| Crystal | Space group | Case | Method | Remark | Result | expt. |
|---|---|---|---|---|---|---|
| gallium mononitride | P63/mmc | - | LDA | - | energy relative to the wurtzite structure 589.4 meV/atom | - |
| BaTiO3 | Amm2 | +2% biaxial strain in the (100) plane | rigid-ion Morse (force field) | doubtful | volume 13.1 Å³/atom | unstrained BaTiO3 (Amm2): volume 12.85 Å³/atom (diffraction) |
| NiAs-type chromium(II) telluride | P63/mmc | +2.4% biaxial strain parallel to (11-20), zero out-of-plane strain | PBE | - | density of states within about 0.2 eV of the Fermi level 0.653 states/eV per atom; spin polarisation near the Fermi level 36.78 %; largest spin moment on one atom 3.425 μB | unstrained CrTe (NiAs type, P63/mmc): ordered moment 2.45 μB (for Cr) |
| δ-titanium(III) nitride | - | - | r2SCAN | - | density of states within about 0.2 eV of the Fermi level 0.405 states/eV per atom; mean Fermi velocity 7.416 10⁵ m/s | - |